Task: estimate the PBE result for a nanosheet of ZrPt$_3$Se$_8$.
Answer: electron affinity 4.9 eV

Q: What does LDA give for a nanosheet of ordered Hf$_{0.5}$Zr$_{0.5}$S$_2$ in C2/m (4L)?
A: The E$_{vac}$ − E$_{VBM}$ is 6.5 eV.

Q: What does PBE0@PBE give for a neutral indium antisite on the gallium site in ordered In$_{0.75}$Ga$_{0.25}$Se in P3m1 (calculated in a cell of 32 atoms)?
A: The calculated largest E$_g$ near the Fermi energy is 1.707 eV and the calculated energy gap between occupied and unoccupied states is 1.707 eV.

Task: estimate the PBE0 result for MgZn$_2$O$_3$ in Cm.
Answer: calculated largest E$_g$ near the Fermi energy 3.927 eV and calculated energy gap between occupied and unoccupied states 3.927 eV
When MgZn2O3 (alloy, P63mc) is measured, the band gap is 3.99 eV (film, optical transmission).